Calculated properties

Compound; Symmetry; Theory; Result; experimental value
Na3(CO3)Cl; R-3c; r2SCAN; "electric field gradient Vzz at O 12.3 ×10²¹ V/m²; electric field gradient asymmetry η at the oxygen nucleus 0.94; magnitude of e²qQ/h at the O site 7.62 MHz; position of the highest-frequency peak in the oxygen NQR spectrum 2.04 MHz; electric field gradient Vzz at Cl -3.08 ×10²¹ V/m²; electric field gradient asymmetry η at the chlorine nucleus 0.00"; -
Sc5Ni2PtIn2; P4/mbm, #127; r2SCAN; "electric field gradient Vzz at Ni -3.58 ×10²¹ V/m²; electric field gradient asymmetry η at the nickel nucleus 0.77; magnitude of e²qQ/h at the Ni site 14.0 MHz; position of the highest-frequency peak in the nickel NQR spectrum 7.66 MHz; electric field gradient Vzz at In -5.88 ×10²¹ V/m²; electric field gradient asymmetry η at the indium nucleus 0.37"; -
C10H10N2O8S2Zn; P-1, #2; r2SCAN+rVV10; "electric field gradient Vzz at Zn -3.15 ×10²¹ V/m²; electric field gradient asymmetry η at the zinc nucleus 0.46; magnitude of e²qQ/h at the Zn site 9.29 MHz; position of the highest-frequency peak in the zinc NQR spectrum 2.68 MHz"; -
AuSb2As; R-3m; r2SCAN; "electric field gradient Vzz at Sb -1.35 ×10²¹ V/m²; electric field gradient asymmetry η at the antimony nucleus 0.00; magnitude of e²qQ/h at the Sb site 17.7 MHz; position of the highest-frequency peak in the antimony NQR spectrum 5.30 MHz; electric field gradient Vzz at As -0.61 ×10²¹ V/m²; electric field gradient asymmetry η at the arsenic nucleus 0.00"; -
TaVRh2; P4/mmm; r2SCAN; "electric field gradient Vzz at Ta -3.61 ×10²¹ V/m²; electric field gradient asymmetry η at the tantalum nucleus 0.22; magnitude of e²qQ/h at the Ta site 276 MHz; position of the highest-frequency peak in the tantalum NQR spectrum 59.0 MHz; electric field gradient Vzz at V 0.73 ×10²¹ V/m²; electric field gradient asymmetry η at the vanadium nucleus 0.80"; -
YPd4Ge; Pmma, #51; r2SCAN; "electric field gradient Vzz at Y 2.93 ×10²¹ V/m²; electric field gradient asymmetry η at the yttrium nucleus 0.13; electric field gradient Vzz at Ge -2.78 ×10²¹ V/m²; electric field gradient asymmetry η at the germanium nucleus 0.20; magnitude of e²qQ/h at the Ge site 13.2 MHz; position of the highest-frequency peak in the germanium NQR spectrum 2.19 MHz"; -
Rb2ScNp3O12; C2/m, #12; r2SCAN+U; "electric field gradient Vzz at Rb 0.40 ×10²¹ V/m²; electric field gradient asymmetry η at the rubidium nucleus 0.09; magnitude of e²qQ/h at the Rb site 1.29 MHz; position of the highest-frequency peak in the rubidium NQR spectrum 0.643 MHz; electric field gradient Vzz at Sc 0.94 ×10²¹ V/m²; electric field gradient asymmetry η at the scandium nucleus 0.61"; -
Nd2CuO4-type La2PdO4; -; r2SCAN; "electric field gradient Vzz at La 2.09 ×10²¹ V/m²; electric field gradient asymmetry η at the lanthanum nucleus 0.00; magnitude of e²qQ/h at the La site 10.4 MHz; position of the highest-frequency peak in the lanthanum NQR spectrum 2.23 MHz"; -
SrAuGa2Ge; Imm2, #44; r2SCAN; "electric field gradient Vzz at Sr 3.10 ×10²¹ V/m²; electric field gradient asymmetry η at the strontium nucleus 0.01; magnitude of e²qQ/h at the Sr site 22.8 MHz; position of the highest-frequency peak in the strontium NQR spectrum 3.81 MHz; electric field gradient Vzz at Ge -7.37 ×10²¹ V/m²; electric field gradient asymmetry η at the germanium nucleus 0.14"; -
Sc3Ag2Ga3; Cmcm, #63; r2SCAN; "electric field gradient Vzz at Ag 7.70 ×10²¹ V/m²; electric field gradient asymmetry η at the silver nucleus 0.37"; -
TlCuO; I-4m2; r2SCAN; "electric field gradient Vzz at Tl -18.0 ×10²¹ V/m²; electric field gradient asymmetry η at the thallium nucleus 0.87; electric field gradient Vzz at Cu -8.72 ×10²¹ V/m²; electric field gradient asymmetry η at the copper nucleus 0.22; magnitude of e²qQ/h at the Cu site 46.4 MHz; position of the highest-frequency peak in the copper NQR spectrum 23.4 MHz"; -
Cu2AuGeSe4; I-42m, #121; r2SCAN; "electric field gradient Vzz at Cu -0.88 ×10²¹ V/m²; electric field gradient asymmetry η at the copper nucleus 0.00; magnitude of e²qQ/h at the Cu site 4.66 MHz; position of the highest-frequency peak in the copper NQR spectrum 2.33 MHz; electric field gradient Vzz at Ge -0.81 ×10²¹ V/m²; electric field gradient asymmetry η at the germanium nucleus 0.00"; -
CsRbTl2Te2; P-3m1, #164; r2SCAN+rVV10; "electric field gradient Vzz at Cs 6.72 ×10²¹ V/m²; electric field gradient asymmetry η at the cesium nucleus 0.00; magnitude of e²qQ/h at the Cs site 0.558 MHz; position of the highest-frequency peak in the cesium NQR spectrum 0.120 MHz; electric field gradient Vzz at Rb 4.53 ×10²¹ V/m²; electric field gradient asymmetry η at the rubidium nucleus 0.00"; -
C8H24Cl2N2Si4; P21/c, #14; r2SCAN+rVV10; "electric field gradient Vzz at N -3.69 ×10²¹ V/m²; electric field gradient asymmetry η at the nitrogen nucleus 0.01; magnitude of e²qQ/h at the N site 1.82 MHz; position of the highest-frequency peak in the nitrogen NQR spectrum 1.37 MHz; electric field gradient Vzz at Cl 16.1 ×10²¹ V/m²; electric field gradient asymmetry η at the chlorine nucleus 0.01"; -
SrInSn2; P4/mmm, #123; r2SCAN; "electric field gradient Vzz at Sr -3.09 ×10²¹ V/m²; electric field gradient asymmetry η at the strontium nucleus 0.00; magnitude of e²qQ/h at the Sr site 22.8 MHz; position of the highest-frequency peak in the strontium NQR spectrum 3.80 MHz; electric field gradient Vzz at In -3.26 ×10²¹ V/m²; electric field gradient asymmetry η at the indium nucleus 0.00"; -
InCrS3; Cmc21, #36; r2SCAN+rVV10; "electric field gradient Vzz at In 12.9 ×10²¹ V/m²; electric field gradient asymmetry η at the indium nucleus 0.74; magnitude of e²qQ/h at the In site 240 MHz; position of the highest-frequency peak in the indium NQR spectrum 38.2 MHz; electric field gradient Vzz at Cr 0.92 ×10²¹ V/m²; electric field gradient asymmetry η at the chromium nucleus 0.56"; -
AcGeIrO6; P-31c, #163; r2SCAN; "electric field gradient Vzz at Ac -22.8 ×10²¹ V/m²; electric field gradient asymmetry η at the actinium nucleus 0.00; electric field gradient Vzz at Ge 1.44 ×10²¹ V/m²; electric field gradient asymmetry η at the germanium nucleus 0.00; magnitude of e²qQ/h at the Ge site 6.85 MHz; position of the highest-frequency peak in the germanium NQR spectrum 1.14 MHz"; -
Ag3Bi3MnSe8; R-3m, #166; r2SCAN+rVV10; "electric field gradient Vzz at Ag -0.95 ×10²¹ V/m²; electric field gradient asymmetry η at the silver nucleus 0.36; electric field gradient Vzz at Bi 3.36 ×10²¹ V/m²; electric field gradient asymmetry η at the bismuth nucleus 0.06; magnitude of e²qQ/h at the Bi site 34.3 MHz; position of the highest-frequency peak in the bismuth NQR spectrum 5.71 MHz"; -
CaTiO3; R-3, #148; r2SCAN; "electric field gradient Vzz at Ca 0.38 ×10²¹ V/m²; electric field gradient asymmetry η at the calcium nucleus 0.00; magnitude of e²qQ/h at the Ca site 0.372 MHz; position of the highest-frequency peak in the calcium NQR spectrum 0.080 MHz; electric field gradient Vzz at Ti 1.60 ×10²¹ V/m²; electric field gradient asymmetry η at the titanium nucleus 0.00"; CaTiO3 (Pnma): field gradient asymmetry = 0.75 (for Ca, by solid-state nuclear magnetic resonance, on a powder), quadrupole coupling = 2.09 MHz (for Ca, for ⁴³Ca, by solid-state nuclear magnetic resonance, on a powder)
TlCoGaO4; Imma, #74; r2SCAN+U; "electric field gradient Vzz at Tl 7.16 ×10²¹ V/m²; electric field gradient asymmetry η at the thallium nucleus 0.13; electric field gradient Vzz at Co 11.1 ×10²¹ V/m²; electric field gradient asymmetry η at the cobalt nucleus 0.34; magnitude of e²qQ/h at the Co site 113 MHz; position of the highest-frequency peak in the cobalt NQR spectrum 23.9 MHz"; -
C18H16BrS8; P-1, #2; r2SCAN+rVV10; "electric field gradient Vzz at Br -1.75 ×10²¹ V/m²; electric field gradient asymmetry η at the bromine nucleus 0.91; magnitude of e²qQ/h at the Br site 13.1 MHz; position of the highest-frequency peak in the bromine NQR spectrum 7.38 MHz"; -
TlCaInSe3; Cmcm, #63; r2SCAN+rVV10; "electric field gradient Vzz at Tl -3.31 ×10²¹ V/m²; electric field gradient asymmetry η at the thallium nucleus 0.01; electric field gradient Vzz at Ca 1.79 ×10²¹ V/m²; electric field gradient asymmetry η at the calcium nucleus 0.00; magnitude of e²qQ/h at the Ca site 1.76 MHz; position of the highest-frequency peak in the calcium NQR spectrum 0.378 MHz"; -
Sr2YBiO6; C2/m, #12; r2SCAN; "electric field gradient Vzz at Bi -2.84 ×10²¹ V/m²; electric field gradient asymmetry η at the bismuth nucleus 0.48; magnitude of e²qQ/h at the Bi site 29.0 MHz; position of the highest-frequency peak in the bismuth NQR spectrum 4.73 MHz"; -
Sr2AuTe; Cmcm, #63; r2SCAN+rVV10; "electric field gradient Vzz at Te 1.74 ×10²¹ V/m²; electric field gradient asymmetry η at the tellurium nucleus 0.23"; -
TiGeVO6; P42nm; r2SCAN+U; "electric field gradient Vzz at Ti 2.19 ×10²¹ V/m²; electric field gradient asymmetry η at the titanium nucleus 0.04; magnitude of e²qQ/h at the Ti site 13.1 MHz; position of the highest-frequency peak in the titanium NQR spectrum 2.80 MHz; electric field gradient Vzz at Ge -1.60 ×10²¹ V/m²; electric field gradient asymmetry η at the germanium nucleus 0.06"; -
Ag5Au4Sn; P-1, #2; r2SCAN; "electric field gradient Vzz at Sn 3.23 ×10²¹ V/m²; electric field gradient asymmetry η at the tin nucleus 0.72"; -
NiMn3Cr2(PO4)6; P1, #1; r2SCAN+U; "electric field gradient Vzz at Ni 0.97 ×10²¹ V/m²; electric field gradient asymmetry η at the nickel nucleus 0.56; magnitude of e²qQ/h at the Ni site 3.79 MHz; position of the highest-frequency peak in the nickel NQR spectrum 1.99 MHz"; -
ZrNiZn2; Cmcm, #63; r2SCAN; "electric field gradient Vzz at Zr 4.33 ×10²¹ V/m²; electric field gradient asymmetry η at the zirconium nucleus 0.06; magnitude of e²qQ/h at the Zr site 18.4 MHz; position of the highest-frequency peak in the zirconium NQR spectrum 5.52 MHz; electric field gradient Vzz at Ni 4.23 ×10²¹ V/m²; electric field gradient asymmetry η at the nickel nucleus 0.30"; -
Ti3MoZn2; P4/mmm, #123; r2SCAN; "electric field gradient Vzz at Mo 8.53 ×10²¹ V/m²; electric field gradient asymmetry η at the molybdenum nucleus 0.01; magnitude of e²qQ/h at the Mo site 4.54 MHz; position of the highest-frequency peak in the molybdenum NQR spectrum 1.36 MHz; electric field gradient Vzz at Zn -1.21 ×10²¹ V/m²; electric field gradient asymmetry η at the zinc nucleus 0.60"; -
BaSm2S4; Pnma, #62; r2SCAN+rVV10; "electric field gradient Vzz at Ba -2.56 ×10²¹ V/m²; electric field gradient asymmetry η at the barium nucleus 0.52; magnitude of e²qQ/h at the Ba site 14.6 MHz; position of the highest-frequency peak in the barium NQR spectrum 7.62 MHz"; -
CdZnSeS; P3m1, #156; r2SCAN; "electric field gradient Vzz at Se 9.31 ×10²¹ V/m²; electric field gradient asymmetry η at the selenium nucleus 0.00; electric field gradient Vzz at S -1.71 ×10²¹ V/m²; electric field gradient asymmetry η at the sulfur nucleus 0.00; magnitude of e²qQ/h at the S site 2.86 MHz; position of the highest-frequency peak in the sulfur NQR spectrum 1.43 MHz"; -
Sc5ZrZn6; Cmmm, #65; r2SCAN; "electric field gradient Vzz at Zr 1.37 ×10²¹ V/m²; electric field gradient asymmetry η at the zirconium nucleus 0.61; magnitude of e²qQ/h at the Zr site 5.84 MHz; position of the highest-frequency peak in the zirconium NQR spectrum 1.65 MHz"; -